Computed values

Within MACE-MPA-0+D3(BJ) (machine-learned potential), BiNbLi2O6 [R3, rhombohedral] (23% unlike-species pairs, R3 ordering) is found to have a ΔE_f of -1.94 eV/atom.
HgPb2Te3 [Imm2, orthorhombic] was studied in PBE, where its ΔE_f equals -0.26 eV/atom.
Experimentally, unstrained Se (P21/c) has a volume of 30.13 Å³/atom (diffraction). Se [P21/c, monoclinic] (-1.5% biaxial strain parallel to (001)) was studied in rev-vdW-DF2, where its V/N equals 28.9 Å3/atom.
Within PBE+U, Ni3NF12 [Im-3m] is found to have a maximum atom-resolved spin moment of 1.700 μ_B.
A sheet of CuTeMoO6 was studied in r2SCAN (remark: doubtful), where its harmonic mean of the directional hole effective masses equals 1.388 m_0.
Within PET-OMAD-S (machine-learned potential), GaInSb2 [P3m1, trigonal] is found to have a ΔE_f of -0.08 eV/atom.
Within LDA, NbTaLi2O6 [R3, rhombohedral] (+1.5% shear, axes [11-20] and [0001]) is found to have a harmonic mean of the directional hole effective masses of 1.899 m_0.
Within MS2, Pb3Sn2Si3 [P3m1, trigonal] (remark: doubtful: it includes the strain energy of another functional's geometry) is found to have a ΔE_f of 0.27 eV/atom.
In the lab, Al0.25Ga0.75N (alloy) shows an optical gap of 4.2 eV (film, nanostructure, 10 K, approximate absorption edge, waveguide layer in GaN quantum dot heterostructure, photoluminescence excitation). Within PBE, AlGa3N4 [Cm, monoclinic] (+3% biaxial strain in (100), no Poisson relaxation) is found to have a theoretical band-gap energy of 1.77 eV.
Within WC, SnPbS2 [R-3m, rhombohedral] (+1.5% biaxial strain parallel to (11-20)) is found to have a V/N of 25.1 Å3/atom.
Mo3NbS8 [Pmm2, orthorhombic] (-1.2% biaxial strain parallel to (010)) was studied in GFN1-xTB (tight binding) (remark: doubtful: it relaxed to a cell whose proportions differ from the given one's by over 8%), where its theoretical band-gap energy equals 0.00 eV.
When MoWS2Se2 (alloy, P63/mmc) is measured, the optical gap is 1.74 eV (nanostructure, UV-Vis absorbance). MoWS2Se2 [Cm, monoclinic] (+1.2% shear, axes [010] and [001]) was studied in PBE0@PBE, where its theoretical band-gap energy equals 1.85 eV.
A sheet of CrOBr (fixed CrOCl cell) was studied in r2SCAN, where its harmonic mean of the directional hole effective masses equals 0.843 m_0 and its maximum atom-resolved spin moment equals 2.442 μ_B.
When CuI (marshite, F-43m) is measured, the formation enthalpy is -67.8 kJ/mol (298 K). Within MACE-MPA-0+D3(BJ) (machine-learned potential), wurtzite CuI [P63mc] is found to have a ΔE_f of -0.31 eV/atom.
In experiments on MnSO4 (Cmcm), a = 5.267, b = 8.046, c = 6.848 Å (diffraction, on the paper's own axes). In experiments on unstrained MnSO4 (α, Cmcm), the density is 3.46 g/cm³ (X-ray density, from lattice constants). Within PBE, MnSO4 [Cmcm] (+2.4% uniaxial strain along [010]) is found to have a lattice parameter a of 5.296 Å, a unit-cell parameter b of 8.373 Å, a unit cell dimension c of 6.884 Å, a calculated density of 3.285 g/cm³, a mean nearest-neighbour distance of 1.593 Å and a minimum distance from S to its nearest neighbors of 1.473 Å.
Cd2STe [P-4m2, tetragonal] was studied in PBE+D3, where its lowest optical phonon frequency at Γ (imaginary shown as negative) equals 37.52 cm⁻¹.
Li3Al2 [R-3m] (+2% biaxial strain in the (0001) plane) was studied in PET-MAD-S 1.6 (machine-learned potential), where its strain energy per atom equals 4.989 meV per atom and its mean in-plane stress σ_∥ (positive = tensile) equals 2.340 GPa.
Within PBEsol, β-Li3N is found to have a lowest optical phonon frequency at Γ (imaginary shown as negative) of 234.4 cm⁻¹.
Experiment gives TiO2 (I41/amd) a band gap of 3.2 eV (anatase, bulk value). anatase TiO2 [I41/amd, tetragonal] (initial space group C2/c) was studied in r2SCAN, where its theoretical band-gap energy equals 2.68 eV.
ZrTi2MoSi8 [C222] was studied in PBE, where its maximum distance from Zr to its first-shell neighbors equals 2.858 Å.
Within LDA, CrMnTe2 [Pnnm] is found to have a ΔE_f of 0.13 eV/atom.
Within rVV10, W3Ta2N5 [P-6m2, hexagonal] is found to have a density of states within about 0.2 eV of the Fermi energy of 0.358 states/eV per atom.
Within PBE, ε-Sn2Au (-0.75% biaxial strain parallel to (001)) is found to have a density of states within about 0.4 eV of the Fermi energy of 0.400 states/eV per atom, a strain energy per atom of 1.000 meV per atom and a mean in-plane stress σ_∥ (positive = tensile) of -0.867 GPa.
Within MACE-MPA-0 (machine-learned potential), WC-type HfS is found to have an elastic stiffness coefficient c44 of 106.0 GPa, a Hill-averaged Poisson ratio of 0.252, a longitudinal wave velocity of the polycrystalline aggregate of 5.368 km/s, a shear sound speed (polycrystalline) of 3.092 km/s and a θ_D from the mean sound velocity of 396.4 K.